With AM05, we obtain for α-Ti [P63/mmc] a lowest optical phonon at the zone centre (negative if imaginary) of 128.2 cm⁻¹. With B3PW91, we obtain for PoTeSe4 [P2/m] (+3.6% shear, axes [100] and [010]) (remark: doubtful: the k-points may have missed a band edge, or a crossing of bands) a computed band gap of 0.97 eV. With r2SCAN+rVV10, we obtain for InAuBa [P-6m2] an energy of formation of -0.69 eV/atom. With LDA, we obtain for Sb3GaS3Se3 [R3] an energy of formation of -0.24 eV/atom. With LDA, we obtain for Sr3AsIBr2 [P4/mmm] (remark: doubtful) a mean electronic relative permittivity of 5.305 and a long-wavelength refractive index (mean over directions) of 2.303. With PBEsol, we obtain for half-Heusler NbIrGe [F-43m] a shear modulus (Hill average) of 79.79 GPa, a Young's modulus (Hill average) of 212.2 GPa, an elastic constant C11 of 286.9 GPa, an elastic constant C12 of 168.3 GPa and an elastic constant C44 of 97.36 GPa. Calculations on MgTiCuPt [F-43m] with PBEsol yield a phonon-limited resistivity at 300 K of 42.4 μΩ cm. Calculations on ZrHfS2Se2 [Cm] (+3% axial strain in the [010] direction) with HSE06+D3 yield a volume of 24.8 Å³/atom. With PET-OMAD-S (machine-learned potential), we obtain for SnZrBa2O6 [I4/m] an elastic constant C44 of 84.84 GPa, a Poisson's ratio (Hill average) of 0.253, a longitudinal speed of sound in a polycrystal of 6.346 km/s, a transverse speed of sound in a polycrystal of 3.651 km/s and an elastic Debye temperature of 497.2 K. Calculations on cubic OsBaO3 (under an applied pressure of 12 GPa) with CHGNet 0.3.0 (machine-learned potential) (remark: without LO-TO splitting) yield a top optical phonon of 603 cm-1. With r2SCAN, we obtain for tetragonal GaAgS2 (+1.2% axial strain in the [110] direction) a lowest optical phonon at the zone centre (negative if imaginary) of 33.95 cm⁻¹. With r2SCAN, we obtain for Sn2Ge2Se3Te [Pm] (remark: doubtful: it includes the strain energy of another functional's geometry) an energy of formation of -0.24 eV/atom. Calculations on InPdBaSi2 [I4mm] with r2SCAN yield an energy of formation of -0.47 eV/atom. In the lab, unstrained AlMnGe (P4/nmm) shows a volume of 15.15 Å³/atom (diffraction). With HSE12, we obtain for Cu2Sb-type AlMnGe (ε_biax = -1% in the (110) plane) (remark: doubtful) a volume of 16.6 Å³/atom. With PET-OMAD-S (machine-learned potential), we obtain for Al3GaP3N [Pmm2] (remark: without LO-TO splitting) a top optical phonon of 519 cm-1. With optB88-vdW, we obtain for Ru3Mo5 [Cmmm] a density of states within about 0.2 eV of the Fermi level of 1.068 states/eV per atom. Calculations on CuNiZrSi2 [I-4m2] with SOGGA (remark: without LO-TO splitting) yield a top optical phonon of 522 cm-1. Calculations on AlAu2Zn [P4/mmm] with HISS+SOC yield a density of states within about 0.2 eV of the Fermi level of 0.174 states/eV per atom and a mean Fermi velocity of 14.06 10⁵ m/s. Measurements on unstrained WSe2 (layer-type, P63/mmc) find a band gap of 1.2 eV. Calculations on 2H-WSe2 (ε_biax = +4.5% in the (0001) plane) with rVV10 yield a computed band gap of 0.50 eV. Calculations on InZnF3 [Pm-3m] with LDA yield a hole mass (harmonic mean over directions) of 1.366 m_e. Calculations on ZrMn2O6 [P-31m] (at 10 GPa) with PBEsol (remark: not the ground state) yield a net moment of 0.67 μB/atom. Calculations on Al2BP2As [I-4m2] (+2% uniaxial strain along [100]) with PET-OMat-S (machine-learned potential) yield a mean lattice thermal conductivity at 300 K of 22.24 W/(m K), a lattice thermal conductivity across the c axis at 300 K of 25.96 W/(m K) and a mean lattice thermal conductivity at 300 K with a single isotope of each element of 22.34 W/(m K). With WC, we obtain for ordered Mg0.5Zn0.5O [R3m] (under an applied pressure of 10 GPa) a volume of 11.2 Å³/atom. Calculations on D022 Al3Ta [I4/mmm] ((100) in-plane biaxial strain of -1.5%, no out-of-plane cell relaxation) with r2SCAN yield a density of states within about 0.2 eV of the Fermi level of 0.144 states/eV per atom, an energy relative to the unstrained cell of 7.864 meV/atom and a mean in-plane stress, positive in tension of -5.580 GPa. Calculations on MnPd2Pb [Fm-3m] (+1.2% biaxial strain in the (001) plane) with HSE06 yield a volume of 17.6 Å³/atom. With LDA, we obtain for TaW3Rh2 [Cmmm] (remark: doubtful: it includes the strain energy of another functional's geometry) an energy of formation of -0.11 eV/atom. With r2SCAN, we obtain for SC16 GaAs [Pa-3] (ε_biax = +1.5% in the (111) plane) an energy relative to the unstrained cell of 4.311 meV/atom and a mean in-plane stress, positive in tension of 2.155 GPa. Experiment gives unstrained MoTe2 (P63/mmc) a highest zone-centre phonon of 290 cm⁻¹ (micro-Raman). With r2SCAN+rVV10, we obtain for hexagonal MoTe2 (ε_biax = -3% in the (0001) plane) (remark: without LO-TO splitting) a top optical phonon of 296 cm-1. With BLYP, we obtain for Ni3FeZr8 [P422] (remark: doubtful: it includes the strain energy of another functional's geometry) an energy of formation of -0.28 eV/atom. Calculations on ordered Sn0.5Ge0.5As [I-42d] (in the unit cell of ZnGeAs2) with r2SCAN (remark: without LO-TO splitting) yield a top optical phonon of 272 cm-1. Calculations on InLaSi2 [P-3m1] with optPBE-vdW yield a volume of 24.3 Å³/atom. Calculations on ordered Sn0.1Si0.3Ge0.6 [Cm] (+1.12% shear, axes [010] and [100]) with HSE06 yield a computed band gap of 0.85 eV.